Relaxed structures from a DFT study of interstitial Au in ZrSiO4 (I41/amd)

They can include metastable forms and reference structures, such as a clean host or a free molecule. Learned potentials proposed many of the starting structures, and made any amorphous part.

A periodic cell (AuO64Si16Zr16, charge -3), relaxed in DD-RSH-CAM:
97
Lattice="6.6226 -6.6226 5.988 6.6226 6.6226 5.988 -6.6226 -6.6226 5.988" pbc="T T T"
O 1.216 -1.891 2.696
O -1.195 -1.658 2.663
Si 0.013 -1.71 3.748
Zr 3.312 1.691 3.687
O 3.279 -2.805 4.112
O 3.338 -0.419 4.122
O 0.029 -0.481 4.792
O 0.001 -2.89 4.857
Si 3.312 -1.626 5.214
Zr 0.135 -4.993 5.295
O 4.523 -4.596 5.376
O -2.005 -4.933 5.542
O -4.346 -4.722 5.546
O 2.28 -5.046 5.685
O 2.098 1.631 5.666
O 4.523 1.602 5.751
O 2.108 -1.671 6.3
O 4.518 -1.635 6.291
Si 3.661 -5.057 6.738
Zr -0.006 -1.69 6.742
Zr 6.632 -1.656 6.729
Zr 6.575 4.889 6.737
Si -3.099 -4.972 6.767
Si 3.284 1.622 6.759
O 0.168 -6.214 7.117
O 5.342 -5.706 7.086
O -0.113 -3.801 7.172
O 6.625 -3.672 7.185
O 6.676 0.415 7.179
O 6.633 2.827 7.154
Au -4.966 -6.289 7.484
O 3.425 -3.802 7.796
O -3.314 -3.672 7.782
O 3.274 0.402 7.826
O 3.283 2.848 7.82
O 3.145 -6.214 7.851
O -2.029 -5.705 7.882
Zr -3.264 -8.358 8.233
Zr 3.299 -8.261 8.245
Si -0.351 -5.057 8.23
Si 6.412 -4.973 8.201
Zr 3.317 -1.69 8.227
Si 6.644 1.627 8.242
O -1.173 -8.317 8.648
O 1.23 -8.304 8.667
O 1.204 -1.671 8.668
O -1.206 -1.635 8.677
O 5.405 -1.638 8.655
O 7.831 -1.64 8.672
O 1.031 -5.046 9.283
O 5.426 1.638 9.267
O 7.848 1.659 9.328
O 5.316 -4.933 9.426
O 7.658 -4.723 9.422
O -1.211 -4.594 9.593
Si 0.024 -8.285 9.73
Zr 3.176 -4.994 9.673
Si 6.613 -1.646 9.729
Zr 9.955 1.677 9.734
Si 0 -1.626 9.754
Zr 3.341 1.677 9.757
O 3.378 -9.427 10.106
O 3.311 -2.89 10.111
O 3.297 -7.049 10.174
O 9.89 -2.852 10.151
O 3.283 -0.481 10.176
O 9.973 -0.448 10.166
O 0.044 -9.475 10.806
O -0.039 -7.071 10.79
O 6.556 -2.804 10.85
O -0.027 -0.419 10.846
O 6.637 -0.426 10.782
O 0.033 -2.804 10.857
Si 3.322 -8.269 11.227
Zr -0.021 -4.945 11.223
Zr 6.594 -4.946 11.198
Si 3.299 -1.71 11.22
Si 9.91 -1.662 11.226
Zr 0.001 -11.554 11.28
O 2.087 -4.964 11.627
O 4.508 -4.985 11.689
O 2.103 -8.262 12.283
O 4.529 -8.26 12.301
O 2.096 -1.891 12.272
O 4.507 -1.659 12.305
O 8.704 -1.681 12.29
O 11.108 -1.694 12.308
Si 3.29 -4.997 12.713
Zr 6.635 -1.638 12.712
O 6.66 -6.22 13.13
O 6.651 -3.775 13.136
O 3.258 -6.208 13.778
O 3.301 -3.797 13.802
Zr 3.302 -8.28 14.227
Si 6.651 -5 14.197
O 5.41 -5.02 15.205
O 7.836 -4.992 15.29

A periodic cell (AuO64Si16Zr16, charge -4, net moment 1 μB), relaxed in DD-RSH-CAM with forces of up to 0.17 eV/Å left:
97
Lattice="6.6226 -6.6226 5.988 6.6226 6.6226 5.988 -6.6226 -6.6226 5.988" pbc="T T T"
Au 1.656 0.317 1.497
O 1.201 -1.971 2.734
O -1.206 -1.658 2.684
Zr 3.293 1.689 3.639
Si 0.007 -1.727 3.761
O 3.281 -2.802 4.122
O 3.317 -0.402 4.131
O 0.039 -0.488 4.797
O -0.029 -2.896 4.883
Si 3.304 -1.614 5.209
Zr 0.125 -4.994 5.305
O 4.527 -4.596 5.366
O -2.022 -4.951 5.546
O -4.35 -4.707 5.53
O 2.284 -5.046 5.692
O 2.102 1.641 5.672
O 4.552 1.599 5.784
O 2.102 -1.672 6.301
O 4.511 -1.618 6.289
Si 3.672 -5.057 6.733
Zr -0.008 -1.687 6.748
Zr 6.629 -1.649 6.724
Si -3.126 -4.975 6.777
Si 3.291 1.626 6.757
Zr 6.59 4.88 6.756
O 0.162 -6.212 7.117
O 5.343 -5.697 7.078
O -0.117 -3.802 7.18
O 6.581 -3.633 7.213
O 6.686 0.402 7.194
O 6.662 2.805 7.16
O 3.429 -3.802 7.787
O -3.269 -3.632 7.754
O 3.268 0.406 7.826
O 3.286 2.85 7.822
O 3.15 -6.213 7.851
O -2.03 -5.696 7.889
Zr -3.279 -8.366 8.211
Zr 3.308 -8.264 8.238
Si -0.36 -5.056 8.235
Si 6.437 -4.974 8.192
Zr 3.32 -1.689 8.218
Si 6.651 1.619 8.252
O -1.159 -8.305 8.641
O 1.24 -8.301 8.674
O 1.209 -1.673 8.666
O -1.199 -1.619 8.678
O 5.4 -1.613 8.661
O 7.832 -1.639 8.678
O 1.028 -5.046 9.277
O 5.426 1.638 9.271
O 7.845 1.642 9.348
O 5.333 -4.951 9.422
O 7.661 -4.704 9.438
O -1.215 -4.596 9.601
Si 0.026 -8.283 9.731
Zr 3.189 -4.993 9.661
Si 6.61 -1.641 9.729
Zr 9.957 1.689 9.73
Si 0.007 -1.615 9.758
Zr 3.331 1.677 9.756
O 3.385 -9.425 10.112
O 3.342 -2.895 10.084
O 9.891 -2.849 10.147
O 3.295 -7.048 10.17
O 3.273 -0.489 10.171
O 9.971 -0.441 10.17
O 0.044 -9.471 10.808
O -0.036 -7.064 10.787
O 0.03 -2.801 10.845
O 6.548 -2.802 10.845
O -0.005 -0.401 10.836
O 6.639 -0.424 10.785
Si 3.324 -8.264 11.227
Zr -0.024 -4.933 11.226
Zr 6.602 -4.945 11.199
Si 3.305 -1.728 11.208
Si 9.908 -1.66 11.225
Zr 0.018 -11.557 11.33
O 2.089 -4.981 11.607
O 4.508 -4.985 11.684
O 2.111 -1.974 12.234
O 2.102 -8.261 12.278
O 4.534 -8.236 12.295
O 4.518 -1.657 12.285
O 8.694 -1.679 12.282
O 11.094 -1.682 12.315
Si 3.283 -5.004 12.703
Zr 6.627 -1.641 12.716
O 6.666 -6.216 13.131
O 6.649 -3.773 13.134
O 3.249 -6.22 13.762
O 3.273 -3.818 13.796
Zr 3.305 -8.27 14.234
Si 6.643 -4.996 14.199
O 5.384 -5.022 15.174
O 7.832 -4.981 15.284

A periodic cell (AuO64Si16Zr16, charge -5), relaxed in DD-RSH-CAM with forces of up to 0.11 eV/Å left:
97
Lattice="6.6226 -6.6226 5.988 6.6226 6.6226 5.988 -6.6226 -6.6226 5.988" pbc="T T T"
O -1.202 -1.66 2.685
O 1.199 -2.085 2.776
Zr 3.25 1.683 3.539
Si 0.005 -1.75 3.766
O 3.298 -2.804 4.137
O 3.312 -0.392 4.125
O 0.058 -0.496 4.786
O -0.063 -2.902 4.908
Si 3.304 -1.603 5.203
Zr 0.123 -4.997 5.323
O 4.545 -4.636 5.348
O -2.027 -4.959 5.538
O -4.344 -4.696 5.529
O 2.28 -5.033 5.697
O 2.133 1.644 5.659
O 4.625 1.596 5.901
O 2.1 -1.671 6.297
O 4.503 -1.592 6.293
Si 3.678 -5.056 6.719
Zr 6.631 -1.627 6.721
Si -3.138 -4.945 6.778
Zr -0.009 -1.681 6.751
Si 3.302 1.628 6.763
Zr 6.643 4.864 6.771
O 0.164 -6.212 7.13
O 5.339 -5.676 7.102
O -0.124 -3.797 7.195
O 6.725 0.397 7.205
O 6.712 2.794 7.164
O 6.516 -3.563 7.258
Au -4.968 -6.324 7.482
O -3.205 -3.563 7.709
O 3.148 -6.212 7.838
O 3.435 -3.798 7.772
O 3.237 0.412 7.843
O 3.261 2.852 7.835
O -2.027 -5.676 7.867
Zr -3.331 -8.382 8.195
Zr 3.312 -8.264 8.233
Si -0.366 -5.056 8.248
Si 6.451 -4.944 8.191
Zr 3.321 -1.68 8.216
Si 6.662 1.615 8.257
O -1.164 -8.306 8.634
O 1.239 -8.309 8.676
O 1.211 -1.672 8.67
O -1.192 -1.593 8.673
O 5.389 -1.567 8.675
O 7.831 -1.636 8.69
O 1.031 -5.032 9.271
O 5.416 1.642 9.251
O 5.338 -4.959 9.429
O 7.655 -4.693 9.441
O 7.833 1.624 9.378
Zr 3.187 -4.997 9.647
O -1.233 -4.637 9.621
Si 0.018 -8.292 9.73
Si 6.604 -1.633 9.733
Zr 9.962 1.693 9.722
Si 0.008 -1.604 9.764
Zr 3.324 1.674 9.754
O 3.395 -9.423 10.113
O 3.376 -2.902 10.058
O 9.899 -2.847 10.136
O 3.301 -7.047 10.156
O 3.251 -0.497 10.182
O 9.971 -0.441 10.175
O 0.036 -9.47 10.82
O -0.036 -7.065 10.781
O 0.012 -2.804 10.831
O 6.538 -2.799 10.845
O -0.002 -0.393 10.841
O 6.634 -0.424 10.8
Si 3.33 -8.255 11.223
Zr -0.028 -4.931 11.235
Zr 6.611 -4.948 11.202
Si 3.305 -1.752 11.201
Si 9.916 -1.669 11.226
Zr 0.061 -11.563 11.429
O 2.101 -5 11.578
O 4.519 -4.98 11.705
O 2.113 -2.095 12.19
O 2.104 -8.257 12.266
O 4.545 -8.189 12.281
O 4.512 -1.66 12.283
O 8.696 -1.686 12.28
O 11.099 -1.682 12.321
Si 3.272 -5.008 12.699
Zr 6.622 -1.64 12.724
O 6.696 -6.211 13.114
O 6.673 -3.771 13.121
O 3.211 -6.225 13.751
O 3.225 -3.83 13.793
Zr 3.303 -8.251 14.236
Si 6.633 -4.995 14.194
O 5.311 -5.026 15.058
O 7.802 -4.978 15.298

A periodic cell (AuO64Si16Zr16, charge +3, net moment 2 μB), relaxed in DD-RSH-CAM with forces of up to 0.18 eV/Å left:
97
Lattice="6.6226 -6.6226 5.988 6.6226 6.6226 5.988 -6.6226 -6.6226 5.988" pbc="T T T"
Au 1.654 0.131 1.503
O -1.216 -1.727 2.658
O 1.223 -1.626 2.676
Si -0.037 -1.642 3.761
Zr 3.425 1.702 3.803
O 3.327 -0.46 4.118
O 3.352 -2.879 4.185
O 0.037 -2.853 4.812
O -0.033 -0.407 4.793
Zr 0.04 -4.964 5.224
Si 3.313 -1.637 5.245
O 4.479 -4.972 5.642
O -2.051 -4.838 5.563
O 2.102 1.645 5.603
O 2.09 -4.977 5.666
O 4.52 1.663 5.663
O -4.515 -5.022 5.92
O 2.098 -1.639 6.308
O 4.519 -1.623 6.316
Si -3.096 -4.832 6.738
Zr 6.618 -1.633 6.748
Si 3.284 1.654 6.719
Zr 6.412 4.789 6.66
Si 3.287 -4.967 6.753
Zr 0.001 -1.662 6.756
O 6.483 -3.726 7.113
O 6.637 0.433 7.145
O 6.632 2.827 7.141
O -0.016 -6.173 7.155
O 6.251 -6.143 7.218
O 0.001 -3.754 7.164
O 3.323 -6.173 7.827
O -2.944 -6.143 7.765
O 3.306 -3.754 7.817
O 3.288 0.453 7.802
O 3.284 2.862 7.797
O -3.175 -3.725 7.869
Si 0.02 -4.966 8.229
Si 6.403 -4.832 8.245
Zr 3.307 -1.663 8.225
Si 6.632 1.621 8.227
Zr -3.106 -8.456 8.321
Zr 3.28 -8.267 8.259
O 7.82 -1.674 8.649
O -1.144 -8.32 8.675
O 1.237 -8.261 8.657
O 5.4 -1.666 8.67
O -1.213 -1.623 8.664
O 1.21 -1.639 8.673
O 7.823 -5.022 9.06
O -1.171 -4.971 9.34
O 1.216 -4.977 9.316
O 5.417 1.644 9.272
O 7.832 1.651 9.306
O 5.358 -4.837 9.419
Zr 3.355 1.661 9.649
Si 6.618 -1.666 9.734
Si -0.006 -1.637 9.735
Si 0.065 -8.285 9.75
Zr 3.268 -4.963 9.757
Zr 9.906 1.611 9.758
O 3.267 -9.507 10.162
O 3.321 -7.079 10.159
O 3.269 -2.853 10.17
O 9.894 -2.874 10.164
O 9.907 -0.454 10.159
O 3.34 -0.407 10.189
O 0.035 -9.496 10.806
O 0.024 -7.076 10.811
O -0.044 -2.879 10.795
O 6.663 -2.884 10.809
O 6.608 -0.456 10.811
O -0.02 -0.46 10.863
Zr -0.118 -11.543 11.18
Si 3.311 -8.288 11.236
Zr 0.023 -5.011 11.214
Si 9.865 -1.662 11.219
Si 3.344 -1.643 11.221
Zr 6.575 -4.962 11.319
O 2.097 -4.972 11.662
O 4.512 -4.979 11.698
O 2.109 -8.296 12.321
O 4.529 -8.288 12.301
O 4.523 -1.727 12.324
O 11.074 -1.698 12.294
O 2.084 -1.626 12.306
O 8.693 -1.638 12.313
Si 3.297 -5.001 12.742
Zr 6.65 -1.644 12.71
O 6.641 -6.168 13.168
O 6.646 -3.761 13.173
O 3.293 -6.189 13.825
O 3.297 -3.796 13.829
Zr 3.31 -8.256 14.224
Si 6.646 -4.968 14.252
O 5.409 -4.959 15.307
O 7.828 -4.977 15.368

A periodic cell (AuO64Si16Zr16, charge -5, net moment 2 μB), relaxed in DD-RSH-CAM with forces of up to 0.12 eV/Å left:
97
Lattice="6.6226 -6.6226 5.988 6.6226 6.6226 5.988 -6.6226 -6.6226 5.988" pbc="T T T"
O 1.209 -2.012 2.734
O -1.201 -1.66 2.679
Zr 3.267 1.673 3.614
Si 0.019 -1.715 3.75
O 3.285 -2.804 4.123
O 3.343 -0.411 4.152
O 0.05 -0.484 4.797
O -0.028 -2.886 4.881
Si 3.315 -1.626 5.215
Zr 0.126 -4.988 5.304
O 4.53 -4.604 5.354
O -2.002 -4.969 5.538
O -4.323 -4.621 5.488
O 2.283 -5.043 5.696
O 2.119 1.632 5.674
O 4.591 1.591 5.841
O 2.108 -1.682 6.304
O 4.516 -1.633 6.302
Si 3.684 -5.06 6.726
Si -3.134 -5.02 6.75
Zr -0.007 -1.687 6.739
Zr 6.632 -1.67 6.734
Si 3.301 1.62 6.762
Zr 6.604 4.917 6.76
O 0.162 -6.212 7.121
O 5.34 -5.706 7.071
O -0.124 -3.804 7.181
O 6.578 -3.649 7.234
O 6.705 0.396 7.203
O 6.672 2.815 7.157
Au -4.966 -6.28 7.484
O -3.265 -3.649 7.734
O 3.15 -6.213 7.847
O 3.436 -3.804 7.786
O 3.259 0.399 7.83
O 3.272 2.848 7.824
O -2.027 -5.706 7.898
Zr -3.294 -8.328 8.208
Zr 3.315 -8.258 8.232
Si -0.372 -5.059 8.242
Si 6.446 -5.019 8.219
Zr 3.32 -1.689 8.227
Si 6.654 1.625 8.246
O -1.157 -8.308 8.645
O 1.243 -8.301 8.68
O 1.204 -1.683 8.663
O -1.204 -1.633 8.664
O 5.397 -1.608 8.669
O 7.828 -1.646 8.683
O 1.029 -5.043 9.273
O 5.423 1.648 9.257
O 5.313 -4.969 9.43
O 7.841 1.646 9.352
O 7.636 -4.621 9.479
O -1.218 -4.603 9.614
Si 0.027 -8.282 9.739
Zr 3.187 -4.987 9.662
Si 6.607 -1.638 9.735
Zr 9.959 1.693 9.722
Si -0.003 -1.626 9.752
Zr 3.328 1.69 9.756
O 3.415 -9.403 10.09
O 3.339 -2.885 10.088
O 9.887 -2.841 10.134
O 3.289 -7.036 10.174
O 3.261 -0.484 10.171
O 9.969 -0.439 10.166
O 0.048 -9.463 10.823
O -0.034 -7.061 10.79
O 0.027 -2.804 10.845
O -0.031 -0.411 10.816
O 6.645 -0.414 10.781
O 6.519 -2.781 10.866
Si 3.328 -8.26 11.221
Zr -0.026 -4.929 11.235
Zr 6.607 -4.933 11.198
Si 3.293 -1.714 11.218
Si 9.907 -1.659 11.218
Zr 0.045 -11.573 11.356
O 2.093 -4.977 11.603
O 4.511 -4.975 11.699
O 2.103 -2.012 12.234
O 2.106 -8.269 12.273
O 4.537 -8.231 12.288
O 4.513 -1.659 12.29
O 8.692 -1.679 12.277
O 11.092 -1.685 12.31
Si 3.28 -4.997 12.71
Zr 6.62 -1.636 12.722
O 6.675 -6.223 13.126
O 6.663 -3.774 13.132
O 3.229 -6.226 13.752
O 3.262 -3.808 13.799
Zr 3.301 -8.291 14.225
Si 6.633 -5.002 14.194
O 5.342 -5.03 15.114
O 7.814 -4.99 15.283

A periodic cell (AuO64Si16Zr16, net moment 1 μB), relaxed in HSE06 with forces of up to 0.15 eV/Å left:
97
Lattice="6.6226 -6.6226 5.988 6.6226 6.6226 5.988 -6.6226 -6.6226 5.988" pbc="T T T"
Au 1.52 -0.003 1.774
O -1.192 -1.68 2.653
O 1.241 -2.158 2.787
Si 0.012 -1.737 3.753
Zr 3.35 1.688 3.766
O 3.292 -0.439 4.142
O 3.411 -2.884 4.189
O 0.057 -0.446 4.755
O -0.105 -2.881 4.899
Si 3.32 -1.643 5.236
Zr 0.004 -4.964 5.25
O -2.074 -4.888 5.608
O 4.483 -4.923 5.604
O 2.078 -4.962 5.665
O -4.499 -4.91 5.669
O 2.096 1.649 5.653
O 4.518 1.635 5.661
O 2.095 -1.675 6.303
O 4.53 -1.605 6.319
Si 3.305 -4.963 6.727
Si -3.239 -4.877 6.719
Zr -0.002 -1.654 6.742
Zr 6.63 -1.606 6.723
Si 3.301 1.647 6.742
Zr 6.551 4.81 6.706
O 6.175 -5.946 7.137
O 6.57 2.796 7.113
O -0.009 -6.171 7.166
O -0.009 -3.738 7.192
O 6.611 -3.617 7.157
O 6.639 0.427 7.159
O 3.309 -6.178 7.805
O -2.949 -6.067 7.815
O -3.308 -3.69 7.814
O 3.321 -3.747 7.792
O 3.295 0.437 7.824
O 3.304 2.869 7.811
Zr 3.32 -8.277 8.237
Si -0.003 -4.96 8.245
Zr 3.32 -1.658 8.234
Si 6.62 1.628 8.243
Zr -3.232 -8.415 8.253
Si 6.5 -4.774 8.263
O -1.171 -8.28 8.644
O 1.246 -8.267 8.653
O -1.211 -1.608 8.665
O 1.224 -1.645 8.664
O 5.406 -1.622 8.666
O 7.845 -1.62 8.678
O 1.22 -4.974 9.31
O 7.767 -4.738 9.339
O 5.399 1.646 9.296
O 7.831 1.637 9.318
O -1.193 -4.932 9.354
O 5.357 -4.843 9.386
Si 0.033 -8.277 9.722
Zr 3.29 -4.972 9.733
Si 0.007 -1.632 9.739
Si 6.62 -1.633 9.742
Zr 9.927 1.646 9.736
Zr 3.31 1.652 9.732
O 3.319 -9.486 10.144
O 3.336 -7.063 10.141
O 3.365 -2.889 10.096
O 9.94 -2.867 10.163
O 3.285 -0.454 10.199
O 9.932 -0.433 10.17
O 0.011 -9.491 10.788
O 0.011 -7.055 10.789
O -0.041 -2.892 10.77
O 6.61 -2.838 10.837
O 6.608 -0.423 10.823
O 0.03 -0.448 10.858
Zr -0.044 -11.557 11.213
Si 3.322 -8.272 11.226
Zr 0.003 -4.982 11.218
Zr 6.615 -4.95 11.239
Si 3.314 -1.724 11.221
Si 9.91 -1.653 11.233
O 2.095 -4.983 11.65
O 4.528 -5 11.668
O 2.098 -1.981 12.247
O 2.097 -8.26 12.291
O 4.529 -8.249 12.311
O 4.526 -1.685 12.306
O 11.119 -1.673 12.309
O 8.702 -1.647 12.306
Si 3.31 -5.008 12.725
Zr 6.622 -1.647 12.724
O 6.64 -6.183 13.131
O 6.63 -3.753 13.153
O 3.287 -6.21 13.806
O 3.359 -3.827 13.833
Zr 3.308 -8.257 14.233
Si 6.633 -4.977 14.22
O 5.418 -5 15.3
O 7.841 -4.978 15.305

A periodic cell (AuO64Si16Zr16, net moment 1 μB), relaxed in HSE06 with forces of up to 0.27 eV/Å left:
97
Lattice="6.6226 -6.6226 5.988 6.6226 6.6226 5.988 -6.6226 -6.6226 5.988" pbc="T T T"
O -1.219 -1.67 2.654
O 1.214 -1.662 2.669
Si -0.009 -1.667 3.736
Zr 3.163 1.594 3.765
O 3.318 -2.885 4.161
O 3.292 -0.466 4.157
O -0.005 -2.868 4.828
O -0.019 -0.452 4.819
Zr 0.017 -4.975 5.233
Si 3.314 -1.676 5.233
O -4.541 -5.073 5.575
O 2.13 -4.98 5.628
O 4.545 -4.98 5.646
O 4.517 1.686 5.61
O -2.104 -4.91 5.726
O 2.078 1.613 5.691
O 4.531 -1.657 6.299
O 2.1 -1.648 6.303
Si -3.398 -4.96 6.721
Si 3.333 -4.97 6.725
Zr 6.611 -1.666 6.726
Zr 0.034 -1.614 6.718
Si 3.333 1.663 6.729
Zr 6.619 4.965 6.732
O 0.123 -6.237 7.081
O 0.228 -3.825 7.131
O 6.613 2.871 7.149
O 6.611 -6.19 7.173
O 6.605 -3.76 7.151
O 6.59 0.452 7.156
O -3.336 -6.16 7.824
O 3.344 -6.183 7.802
O 3.344 -3.744 7.788
O 3.359 0.444 7.801
O 3.319 2.879 7.804
Zr -3.306 -8.268 8.227
Zr 3.307 -8.271 8.234
Si 0.194 -5.096 8.204
Si 6.597 -4.97 8.227
Zr 3.329 -1.658 8.225
Si 6.611 1.666 8.237
O 5.377 -1.681 8.647
O 7.763 -1.607 8.62
O -1.211 -8.283 8.663
O 1.221 -8.27 8.676
Au -1.669 -3.443 8.713
O 1.276 -1.654 8.651
O -1.101 -1.292 8.658
O -0.984 -5.412 9.328
O 1.349 -4.979 9.314
O 5.393 -4.95 9.308
O 5.407 1.671 9.326
O 7.837 1.661 9.302
O 7.768 -5.021 9.355
Si 0.004 -8.285 9.741
Zr 3.359 -4.96 9.742
Si 6.581 -1.658 9.727
Si 0.093 -1.578 9.75
Zr 3.311 1.654 9.727
Zr 9.949 1.656 9.734
O 3.362 -7.059 10.149
O 3.341 -0.439 10.144
O 9.903 -0.439 10.149
O 3.291 -9.495 10.165
O 3.329 -2.871 10.165
O 9.614 -2.866 10.212
O 0.005 -9.514 10.801
O 6.608 -2.871 10.804
O 0.057 -2.84 10.796
O 6.59 -0.442 10.786
O 0.044 -7.107 10.863
O 0.082 -0.415 10.861
Zr 0.003 -11.586 11.215
Si 3.323 -8.269 11.231
Zr 0.032 -5.012 11.236
Zr 6.608 -4.963 11.237
Si 3.318 -1.646 11.229
Si 9.866 -1.65 11.237
O 2.1 -4.958 11.668
O 4.534 -4.957 11.664
O 4.528 -8.297 12.324
O 2.083 -8.179 12.28
O 2.105 -1.651 12.312
O 11.136 -1.68 12.258
O 4.53 -1.634 12.311
O 8.699 -1.599 12.36
Si 3.315 -4.935 12.733
Zr 6.619 -1.678 12.726
O 6.658 -6.16 13.098
O 6.616 -3.748 13.144
O 2.816 -10.352 13.676
O 3.308 -6.14 13.811
O 3.323 -3.722 13.802
Zr 3.177 -8.207 14.205
Si 6.629 -4.971 14.208
O 5.419 -4.974 15.287
O 7.852 -4.975 15.262

A periodic cell (AuO64Si16Zr16, net moment 1 μB), relaxed in DD-RSH-CAM with forces of up to 0.19 eV/Å left:
97
Lattice="6.6226 -6.6226 5.988 6.6226 6.6226 5.988 -6.6226 -6.6226 5.988" pbc="T T T"
Au 1.492 -0.034 1.839
O -1.195 -1.688 2.654
O 1.215 -2.177 2.79
Si -0.002 -1.753 3.757
Zr 3.361 1.693 3.762
O 3.294 -0.445 4.147
O 3.41 -2.876 4.185
O 0.057 -0.461 4.75
O -0.112 -2.882 4.909
Si 3.321 -1.643 5.236
Zr 0.001 -4.964 5.254
O -2.082 -4.892 5.609
O 4.473 -4.928 5.603
O 2.083 -4.964 5.665
O -4.502 -4.932 5.693
O 4.513 1.64 5.659
O 2.103 1.654 5.651
O 2.103 -1.679 6.301
O 4.522 -1.604 6.319
Si 3.304 -4.963 6.726
Si -3.239 -4.87 6.719
Zr -0.003 -1.657 6.739
Zr 6.632 -1.597 6.723
Si 3.301 1.649 6.739
Zr 6.557 4.785 6.703
O 6.214 -5.898 7.141
O 6.573 2.783 7.108
O -0.007 -6.165 7.167
O -0.002 -3.748 7.194
O 6.601 -3.584 7.165
O 6.636 0.431 7.16
O 3.311 -6.169 7.805
O -2.993 -6.048 7.818
O 3.32 -3.753 7.788
O -3.302 -3.685 7.807
O 3.297 0.447 7.821
O 3.305 2.861 7.81
Zr -3.231 -8.431 8.249
Zr 3.32 -8.276 8.239
Si 0.002 -4.962 8.245
Zr 3.323 -1.659 8.233
Si 6.621 1.625 8.243
Si 6.484 -4.734 8.263
O -1.165 -8.282 8.642
O 1.239 -8.266 8.651
O -1.2 -1.614 8.664
O 1.218 -1.642 8.661
O 5.412 -1.613 8.672
O 7.841 -1.611 8.681
O 1.216 -4.979 9.309
O 7.757 -4.747 9.317
O 7.823 1.628 9.317
O 5.407 1.651 9.294
O -1.182 -4.938 9.352
O 5.356 -4.824 9.388
Si 0.032 -8.28 9.719
Zr 3.292 -4.969 9.733
Si 0.01 -1.636 9.738
Si 6.623 -1.628 9.742
Zr 9.925 1.642 9.739
Zr 3.309 1.651 9.735
O 3.311 -9.481 10.149
O 3.334 -7.069 10.14
O 3.359 -2.883 10.096
O 9.945 -2.859 10.162
O 3.292 -0.46 10.193
O 9.936 -0.441 10.171
O 0.013 -9.485 10.783
O 0.012 -7.065 10.785
O -0.029 -2.891 10.767
O 6.619 -2.829 10.833
O 6.611 -0.429 10.827
O 0.023 -0.461 10.856
Zr -0.047 -11.555 11.218
Si 3.321 -8.27 11.226
Zr 0.006 -4.992 11.213
Zr 6.617 -4.947 11.233
Si 3.32 -1.721 11.216
Si 9.917 -1.655 11.233
O 2.104 -4.987 11.65
O 4.523 -4.999 11.671
O 2.113 -1.951 12.244
O 2.103 -8.253 12.288
O 4.521 -8.247 12.309
O 4.525 -1.691 12.303
O 11.119 -1.678 12.308
O 8.714 -1.648 12.304
Si 3.312 -5.013 12.726
Zr 6.624 -1.646 12.721
O 6.64 -6.175 13.129
O 6.634 -3.762 13.151
O 3.291 -6.208 13.805
O 3.35 -3.838 13.832
Zr 3.309 -8.258 14.229
Si 6.634 -4.977 14.219
O 5.426 -4.998 15.298
O 7.835 -4.98 15.304

A periodic cell (AuO64Si16Zr16, net moment 1 μB), relaxed in DD-RSH-CAM with forces of up to 0.30 eV/Å left:
97
Lattice="6.6226 -6.6226 5.988 6.6226 6.6226 5.988 -6.6226 -6.6226 5.988" pbc="T T T"
O -1.21 -1.67 2.657
O 1.205 -1.66 2.667
Si -0.007 -1.665 3.737
Zr 3.134 1.586 3.773
O 3.318 -2.879 4.163
O 3.289 -0.474 4.159
O -0.002 -2.861 4.827
O -0.016 -0.454 4.818
Zr 0.016 -4.972 5.235
Si 3.313 -1.677 5.233
O -4.538 -5.073 5.573
O 2.136 -4.975 5.631
O 4.539 -4.979 5.643
O 4.507 1.677 5.613
O -2.119 -4.922 5.722
O 2.077 1.618 5.698
O 4.526 -1.655 6.295
O 2.105 -1.648 6.302
Si -3.404 -4.967 6.72
Si 3.336 -4.968 6.724
Zr 6.61 -1.666 6.725
Zr 0.036 -1.608 6.715
Si 3.33 1.663 6.73
Zr 6.619 4.967 6.733
O 0.134 -6.233 7.082
O 0.205 -3.834 7.143
O 6.601 -3.765 7.149
O 6.611 -6.181 7.172
O 6.593 0.459 7.156
O 6.611 2.867 7.15
O -3.346 -6.161 7.823
O 3.347 -6.176 7.796
O 3.35 -3.75 7.785
O 3.354 0.451 7.803
O 3.321 2.873 7.802
Zr -3.308 -8.274 8.23
Zr 3.308 -8.268 8.235
Si 0.218 -5.1 8.203
Si 6.59 -4.968 8.224
Zr 3.336 -1.661 8.222
Si 6.611 1.667 8.235
O 5.385 -1.677 8.649
O 7.756 -1.614 8.622
O -1.204 -8.278 8.664
O 1.214 -8.268 8.678
Au -1.685 -3.448 8.711
O 1.289 -1.645 8.657
O -1.07 -1.324 8.651
O -0.94 -5.382 9.329
O 1.371 -4.982 9.301
O 5.397 -4.95 9.306
O 5.413 1.671 9.324
O 7.825 1.661 9.305
O 7.75 -5.011 9.354
Si 0.003 -8.285 9.741
Zr 3.365 -4.961 9.742
Si 6.581 -1.656 9.728
Si 0.107 -1.575 9.748
Zr 3.308 1.654 9.723
Zr 9.944 1.658 9.733
O 3.361 -7.069 10.15
O 3.343 -0.448 10.146
O 3.292 -9.488 10.164
O 3.337 -2.865 10.166
O 9.62 -2.855 10.218
O 9.901 -0.443 10.151
O 0.002 -9.507 10.8
O 6.604 -2.862 10.805
O 0.056 -2.832 10.789
O 6.591 -0.447 10.786
O 0.041 -7.115 10.864
O 0.084 -0.419 10.858
Zr 0.001 -11.585 11.213
Si 3.324 -8.271 11.232
Zr 0.037 -5.015 11.237
Zr 6.598 -4.961 11.242
Si 3.321 -1.648 11.229
Si 9.865 -1.646 11.24
O 2.105 -4.959 11.671
O 4.524 -4.957 11.668
O 4.522 -8.295 12.321
O 2.088 -8.186 12.278
O 2.114 -1.652 12.309
O 11.127 -1.674 12.262
O 4.522 -1.635 12.314
O 8.704 -1.603 12.361
Si 3.31 -4.938 12.736
Zr 6.62 -1.675 12.727
O 6.652 -6.15 13.101
O 6.612 -3.751 13.144
O 2.82 -10.365 13.669
O 3.305 -6.136 13.813
O 3.32 -3.73 13.802
Zr 3.171 -8.209 14.201
Si 6.626 -4.967 14.208
O 5.424 -4.975 15.287
O 7.841 -4.973 15.259
